When In3Pb2Se2 in R-3m is calculated with r2SCAN meta-GGA, the formation energy is -0.06 eV/atom.
When monoclinic Sc3Y3AlN7 in Cm, No. 8 is calculated with DFT (PBEsol), the formation energy is -1.79 eV/atom.
We ran WC on monoclinic ScAlO3 in C2/m, No. 12 (remark: doubtful: it includes the strain energy of another functional's geometry) and found that its formation energy is -3.26 eV/atom.
When cubic Cu2NiSn in F-43m, No. 216 is calculated with DFT (PBE), the formation energy is -0.04 eV/atom. In experiments on Cu2NiSn (alloy, Fm-3m), the formation enthalpy is -56.39 kJ/mol, or -0.1461 eV/atom (298 K, tin solution drop calorimetry).
We ran rev-vdW-DF2 on tetragonal Zr2CTe2 in I4/mmm, No. 139 and found that its formation energy is -0.54 eV/atom.
We ran BLYP on tetragonal NaLaIrO4 in I4mm, No. 107 (remark: doubtful: it includes the strain energy of another functional's geometry) and found that its formation energy is -1.96 eV/atom.
We ran DFT-LDA on trigonal Ge3Si in P3m1, No. 156 and found that its formation energy is 0.03 eV/atom.
When orthorhombic MgHg2O3 in Cmc2_1, No. 36 is calculated with MACE-MPA-0 (machine-learned potential), the formation energy is -1.15 eV/atom.
When monoclinic SiGe5 in P2_1, No. 4 is calculated with WC (remark: doubtful: it includes the strain energy of another functional's geometry), the formation energy is 0.12 eV/atom.
When trigonal In4GaAlN6 in P3m1, No. 156 is calculated with DFT (PBEsol), the formation energy is -0.26 eV/atom.
We ran DFT-LDA on CuAlTe2 in R-3m (remark: doubtful: it includes the strain energy of another functional's geometry) and found that its formation energy is -0.10 eV/atom.
When rhombohedral Ge9Si in R3m, No. 160 is calculated with DFT (PBE) (remark: doubtful: it includes the strain energy of another functional's geometry), the formation energy is 0.02 eV/atom.
When cubic ZrC is calculated with rev-vdW-DF2, the formation energy is -1.00 eV/atom. In experiments on it, the formation enthalpy is -181.7 kJ/mol (B1, 298 K).
When orthorhombic AlBAs2 in Pmma, No. 51 is calculated with DFT-LDA, the formation energy is 0.41 eV/atom.
When Ta5W2C7 in R-3m is calculated with PET-OMat-S (machine-learned potential), the formation energy is -0.38 eV/atom.
We ran optB88-vdW on hexagonal Pt6PdSi2 in P-62m, No. 189 (remark: doubtful: it includes the strain energy of another functional's geometry) and found that its formation energy is -0.21 eV/atom.
When cubic PbNdZnTaO6 in F-43m, No. 216 is calculated with SevenNet-l3i5 (machine-learned potential), the formation energy is -2.25 eV/atom.
We ran DFT (PBE) on cubic Pb2ZrTiO6 in Fm-3m, No. 225 and found that its formation energy is -2.33 eV/atom.
When ZnGaAl in P4mm is calculated with DFT-LDA, the formation energy is 0.08 eV/atom.
When orthorhombic MnFeCoPt in Pmm2, No. 25 is calculated with RPBE (remark: doubtful: it includes the strain energy of another functional's geometry), the formation energy is -0.09 eV/atom.
When AlB2-type ThNi2 is calculated with r²SCAN+rVV10, the formation energy is -0.36 eV/atom.
When monoclinic InAlN2 in Cm, No. 8 is calculated with r2SCAN meta-GGA (remark: doubtful: it includes the strain energy of another functional's geometry), the formation energy is -0.78 eV/atom.
We ran DFT (PBEsol) on trigonal ReMoS4 in P-3m1, No. 164 (remark: doubtful: it includes the strain energy of another functional's geometry) and found that its formation energy is -0.82 eV/atom.
We ran vdW-DF-C09 on Cd3Pb5O8 in Imm2 (remark: doubtful: it relaxed to a cell whose proportions differ from the given one's by over 8%) and found that its formation energy is -1.08 eV/atom.
We ran DFT (PBE) on cubic perovskite CaTiO3 and found that its formation energy is -3.10 eV/atom. Measurements on CaTiO3 (Pnma) find a formation enthalpy of -1660.6 kJ/mol (298 K).
We ran MACE-MPA-0+D3(BJ) (machine-learned potential) on orthorhombic Y3NbO7 in Cmcm, No. 63 and found that its formation energy is -3.49 eV/atom.
When Mg2CdSn2S5 in I4/mmm is calculated with DFT (PBE), the formation energy is -0.77 eV/atom.
We ran SevenNet-0 (machine-learned potential) on tetragonal CoRuCu4 in P4/mmm, No. 123 (remark: doubtful: it relaxed to a cell whose proportions differ from the given one's by over 8%) and found that its formation energy is 0.70 eV/atom.
When orthorhombic CdHgSeTe in Pmm2, No. 25 is calculated with RPBE+D3 (remark: doubtful: it includes the strain energy of another functional's geometry), the formation energy is -0.25 eV/atom.
When hexagonal CoAg in P-6m2, No. 187 is calculated with DFT (PBE), the formation energy is 0.44 eV/atom.
We ran DFT (PBEsol) on tetragonal ErCoMnSi2 in I-4m2, No. 119 (remark: not the ground state) and found that its formation energy is -0.69 eV/atom.
We ran SevenNet-l3i5 (machine-learned potential) on orthorhombic VZrN2Cl in F222, No. 22 and found that its formation energy is -0.84 eV/atom.